DFT results

At the DFT (PBEsol) level, orthorhombic AlGaLi2O4 (space group Pmn21) shows a volumetric mass density of 3.506 g/cm3, a mean NN distance of 1.831 Å, a lattice constant a of 6.087 Å, a unit-cell edge length b of 5.487 Å, a c lattice constant of 4.951 Å and an avg. NN distance at the Ga site (4 neighbors) of 1.860 Å.
At the DFT (r2SCAN) level, tetragonal NiRb2F5 (space group P4/mmm) (ferromagnetic (100) sheets with alternating magnetization) shows a volumetric mass density of 3.764 g/cm3 and a mean NN distance of 2.122 Å.
According to DFT (PBEsol), monoclinic Cd6SSeTe4 (space group Cm) has a volumetric mass density of 5.629 g/cm3, a mean NN distance of 2.674 Å, a lattice constant a of 16.91 Å, a unit-cell edge length b of 4.556 Å, a c lattice constant of 10.27 Å and an angle β between the conventional lattice vectors a and c of 105.1 deg.
According to DFT (r2SCAN), orthorhombic GaCu2AuTe4 (space group Amm2) has a volumetric mass density of 6.877 g/cm3 and a mean NN distance of 2.563 Å.
At the DFT (PBEsol) level, trigonal SrNaSbCl6 (space group P312) shows a volumetric mass density of 2.820 g/cm3, a mean NN distance of 2.704 Å, a lattice constant a of 7.076 Å, a c lattice constant of 6.044 Å and an avg. NN distance at the Sr site (6 neighbors) of 2.861 Å.
According to DFT (r2SCAN), Ag2B (space group P63/mmc) has a volumetric mass density of 8.800 g/cm3, a mean NN distance of 2.292 Å, a lattice constant a of 3.061 Å, a c lattice constant of 10.53 Å and an avg. NN distance at the Ag site (3 neighbors) of 2.292 Å.
According to DFT (PBEsol), trigonal InNiAu2Co (space group P3m1) has a volumetric mass density of 12.43 g/cm3, a mean NN distance of 2.548 Å, a lattice constant a of 4.247 Å, a c lattice constant of 5.357 Å and an avg. NN distance at the Ni site (8 neighbors) of 2.748 Å.
According to DFT (r2SCAN), orthorhombic PbMgNaCs (space group Ama2) has a volumetric mass density of 3.842 g/cm3, a mean NN distance of 3.239 Å, a lattice constant a of 6.716 Å, a unit-cell edge length b of 9.075 Å, a c lattice constant of 10.99 Å and an avg. NN distance at the Na site (15 neighbors) of 4.185 Å.
According to DFT (r2SCAN), orthorhombic FeMnSr3O7 (space group Cmmm) has a volumetric mass density of 5.500 g/cm3, a mean NN distance of 2.077 Å, a lattice constant a of 5.415 Å, a unit-cell edge length b of 20.00 Å and a c lattice constant of 5.416 Å.
At the r2SCAN+D3(BJ) level, triclinic C6H14AgN4O12 (space group P-1) shows a volumetric mass density of 2.189 g/cm3, a mean NN distance of 1.119 Å, a lattice constant a of 5.221 Å, a unit-cell edge length b of 6.753 Å, a c lattice constant of 10.32 Å and an avg. NN distance at the Ag site (4 neighbors) of 2.168 Å.
At the DFT (r2SCAN) level, W2MoSiC4 (space group P3m1) (P3m1 order with 10% unlike pairs) shows a volumetric mass density of 9.298 g/cm3, a mean NN distance of 1.965 Å, a lattice constant a of 3.116 Å and a c lattice constant of 22.93 Å.
According to DFT (PBEsol), orthorhombic CdGdCsSe3 (space group Cmcm) has a volumetric mass density of 5.717 g/cm3, a mean NN distance of 2.818 Å, a lattice constant a of 4.254 Å, a unit-cell edge length b of 15.83 Å, a c lattice constant of 11.04 Å and an avg. NN distance at the Gd site (6 neighbors) of 2.911 Å. As measured, it has a density of 5.621 g/cm³ (orthorhombic, 153 K, X-ray density) and a = 4.278, b = 15.832, c = 11.155 Å (153 K, diffraction, on the paper's own axes).
At the DFT (PBEsol) level, trigonal Al3PdAg2 (space group P3m1) shows a volumetric mass density of 7.047 g/cm3, a mean NN distance of 2.660 Å, a lattice constant a of 2.912 Å, a c lattice constant of 12.93 Å and an avg. NN distance at the Pd site (12 neighbors) of 2.796 Å.
At the DFT (PBEsol) level, trigonal Er2CF2 (space group P-3m1) shows a volumetric mass density of 8.934 g/cm3, a mean NN distance of 2.360 Å, a lattice constant a of 3.589 Å, a c lattice constant of 6.408 Å and an avg. NN distance at the Er site (7 neighbors) of 2.435 Å.
At the DFT (r2SCAN) level, trigonal In5BP3Sb3 (space group P3m1) shows a volumetric mass density of 5.245 g/cm3, a mean NN distance of 2.488 Å, a lattice constant a of 4.249 Å, a c lattice constant of 21.12 Å and an avg. NN distance at the B site (4 neighbors) of 2.405 Å.
At the DFT (r2SCAN) level, orthorhombic SnMoV2 (space group Ama2) shows a volumetric mass density of 8.465 g/cm3, a mean NN distance of 2.554 Å, a lattice constant a of 4.976 Å, a unit-cell edge length b of 7.025 Å, a c lattice constant of 7.105 Å and an avg. NN distance at the Sn site (12 neighbors) of 2.791 Å.
At the DFT (PBEsol) level, triclinic PbSn3Au2Sr3 (space group P1) (P1 site ordering, fraction of unlike pairs = 50%) shows a volumetric mass density of 7.957 g/cm3, a mean NN distance of 2.933 Å, a lattice constant a of 6.261 Å, a unit-cell edge length b of 9.317 Å and a c lattice constant of 9.939 Å.
According to DFT (r2SCAN), cubic AlCu4 (space group P213) (+2% (110) biaxial strain) has a volumetric mass density of 7.486 g/cm3, a mean NN distance of 2.455 Å, a minimum first-shell coordination distance d_min of Al of 2.360 Å, a maximum first-shell bond length around aluminum of 2.702 Å and an out-of-plane strain ε_⊥ for the (110) orientation of -1.789 %.
At the DFT (PBEsol) level, rhombohedral KBrI6 (space group R-3m) shows a volumetric mass density of 3.952 g/cm3, a mean NN distance of 2.903 Å, a lattice constant a of 12.16 Å, a c lattice constant of 8.671 Å and an avg. NN distance at the K site (6 neighbors) of 3.482 Å.
At the DFT (r2SCAN) level, Cu2HgGeSe2Te2 (space group P1) shows a volumetric mass density of 6.514 g/cm3, a mean NN distance of 2.489 Å, a lattice constant a of 7.137 Å, a unit-cell edge length b of 7.166 Å and a c lattice constant of 8.497 Å.
According to DFT (r2SCAN), orthorhombic Al6Ag2NiPt (space group Amm2) has a volumetric mass density of 7.005 g/cm3, a mean NN distance of 2.609 Å, a lattice constant a of 4.578 Å, a unit-cell edge length b of 4.711 Å, a c lattice constant of 13.88 Å and an avg. NN distance at the Pt site (14 neighbors) of 2.892 Å.
At the DFT (r2SCAN) level, V3Si2C2N3 (space group R3m) (remark: doubtful) shows a volumetric mass density of 5.127 g/cm3, a mean NN distance of 1.956 Å, a lattice constant a of 2.902 Å, a c lattice constant of 36.65 Å and an avg. NN distance at the Si site (6 neighbors) of 2.026 Å.
According to DFT (r2SCAN), RhCu5 (space group P-3m1) has a volumetric mass density of 9.691 g/cm3, a mean NN distance of 2.530 Å, a lattice constant a of 2.585 Å, a c lattice constant of 12.46 Å and an avg. NN distance at the Rh site (12 neighbors) of 2.605 Å.
According to DFT (r2SCAN), monoclinic Al5Cu3NiPt (space group Cm) has a volumetric mass density of 6.951 g/cm3, a mean NN distance of 2.445 Å, a lattice constant a of 12.05 Å, a unit-cell edge length b of 4.045 Å, a c lattice constant of 6.744 Å and an angle β between the conventional lattice vectors a and c of 122.6 deg.